Computed values

MgPbZnSe3 [P3m1]
functional: BLYP
remark: doubtful
average electron effective mass: 0.25 mₑ

orthorhombic Ta₃B₄ [Immm, no. 71]
functional: HSE06
ΔEf: -0.9 eV per atom

monoclinic In₂Al₂N₃Sb [Pm, no. 6], -1.5% biaxial strain in the (100) plane
functional: HSE06
calculated band gap: 0.0 eV

tetragonal TiSiO₄ [I-4, no. 82]
functional: DD-r2SCANH
calculated lowest direct bandgap: 8.712 eV

monoclinic CaGeTeSe [P2/m, no. 10]
functional: HSE06
calculated band gap: 1.9 eV

orthorhombic BaCu₄P₂ [Cmmm, no. 65]
functional: MS-PBEl
ΔEf: -0.4 eV per atom

tetragonal CoSi₂ [I4/mcm, no. 140], at 6 GPa
functional: optB88-vdW
remark: without LO-TO splitting
highest optical phonon frequency at Γ: 433 cm^-1

Ca2YS3 [P-3m1], +3% uniaxial strain along [0001]
functional: HSE06
mean atomic volume: 22 Å^3/atom

trigonal K₃ClI₂ [P-3m1, no. 164]
functional: HSE06
ρ_calc: 2.764 g cm⁻³
average nearest-neighbor distance: 3.403 Å
unit-cell parameter a: 4.851 Å
cell length c: 11.99 Å
mean bond length between the K site and its 6 nearest neighbours: 3.444 Å

trigonal InAl₅P₄As₂ [P3m1, no. 156]
functional: PBEsol+D3(BJ)
calculated band gap: 0.5 eV

trigonal Cd₃Mg₃S₂Se₄ [P3m1, no. 156]
functional: vdW-DF3-opt1
ΔEf: -1.0 eV per atom

monoclinic LuTaSe₄ [P2/c, no. 13]
functional: r2SCAN
mean atomic volume: 24 Å^3/atom

orthorhombic Ba₈Sb₃As [Amm2, no. 38]
functional: PBEsol
mean atomic volume: 40 Å^3/atom

tetragonal Li₆S₂Se [I4/mmm, no. 139], +1.5% biaxial strain in the (001) plane, other dimensions held
functional: mBJ
calculated band gap: 4.5 eV

orthorhombic NbMoB₂ [Pmc2₁, no. 26]
functional: HSE06
DOS within ~0.2 eV of EF: 0.337 states/eV per atom

monoclinic Na₂CaHfTe₄ [P2/m, no. 10]
functional: MN15-L
remark: doubtful
average electron effective mass: 0.42 mₑ

triclinic Ba₃SrN₄Br₂ [P1, no. 1]
functional: PBEsol
bulk modulus B0: 42 GPa

cubic NbCoSi [F-43m, no. 216]
functional: LDA
ΔEf: -0.7 eV per atom

monoclinic Cd₄Hg₂S₃TeSe₂ [Cm, no. 8], -1.2% biaxial strain in the (001) plane
functional: HSE06
calculated lowest direct bandgap: 0.684 eV

Al2SiGeTe6 [Cm]
functional: LDA
mean atomic volume: 28 Å^3/atom

cubic Ba₂ScFeO₆ [Fm-3m, no. 225]
functional: SevenNet-0 (machine-learned potential)
remark: not the ground state
frequency of the lowest Γ-point optical mode (negative values denote imaginary frequencies): -141.6 cm^-1

rhombohedral YSc₂GaN₄ [R3m, no. 160]
functional: HSE06
calculated lowest direct bandgap: 2.568 eV

orthorhombic Na₂Pt₃Se₄ [Fmmm, no. 69]
functional: vdW-DF3-opt2
remark: doubtful: it relaxed to a cell whose proportions differ from the given one's by over 8%
mean atomic volume: 22 Å^3/atom

PtTeO3 [P21/m]
functional: mBJ
average electron effective mass: 0.80 mₑ

orthorhombic Y₂Ag₂Ga [Cmmm, no. 65]
functional: MACE-MPA-0 (machine-learned potential)
mean atomic volume: 23 Å^3/atom

orthorhombic TiRuPtCu [Pmmm, no. 47]
functional: PBEsol
ΔEf: -0.5 eV per atom

trigonal Ca₂H₂O₂ClBr [P3m1, no. 156]
functional: AM05
mean atomic volume: 17 Å^3/atom

hcp Li [P63/mmc]
functional: WC
mean atomic volume: 20 Å^3/atom
observed: volume = 21.34 Å³/atom (78 K, diffraction)

zincblende MgTe, -1.2% uniaxial strain along [001]
functional: LDA
E_strain: 0.292 meV/atom
stress along the uniaxial loading direction (positive for tension): -0.234 GPa

hexagonal ZrMoSe₄ [P-6m2, no. 187], on the lattice of TiMoSe4
functional: r2SCAN+rVV10
remark: without LO-TO splitting
highest optical phonon frequency at Γ: 341 cm^-1

Al3P2As [Imm2], -1.6% biaxial strain in the (001) plane
functional: r2SCAN+D3(BJ)
calculated lowest direct bandgap: 1.895 eV

ScZrRh2 [P4/mmm]
functional: HISS+SOC
DOS within ~0.2 eV of EF: 0.367 states/eV per atom